K2Mn3V2O8(OH)2 (C2/m): calculated and measured properties

Néel temperature: calculated: r2SCAN+U 40 K | experiment: 50 K
Volume: calculated: r2SCAN+U 12.71 Å³/atom | experiment: 12.83 Å³/atom (293 K, diffraction)